Calculated properties

Crystal	Space group	Theory	Remark	Formation energy per atom [eV/atom]	experiment
PdInF$_{6}$	P2$_{1}$/c	PET-MAD-S 1.6 (machine-learned potential)	-	-2.13	-
CoPt$_{7}$Si$_{2}$	I4/mmm	MACE-MPA-0 (machine-learned potential)	-	-0.44	-
Cu6S3Se2Te	R3m	DFT-PBEsol	-	-0.14	-
NiAu$_{2}$CuIn$_{2}$	P3m1	vdW-DF2	doubtful: it includes the strain energy of another functional's geometry	0.28	-
C4H5BrIN3	P-1	rev-vdW-DF2	-	-0.14	-
Pd$_{5}$Ni	C2/m	PET-OMat-S (machine-learned potential)	-	0.02	-
U$_{2}$PdC$_{2}$	I4/mmm	DFT-HSE06	doubtful	-0.59	-
MgTiO$_{3}$	P4mm	DFT-r2SCAN	doubtful: it includes the strain energy of another functional's geometry	-2.97	MgTiO3 (R-3): formation enthalpy = -1570 kJ/mol (298 K, Kubaschewski's thermochemical tables)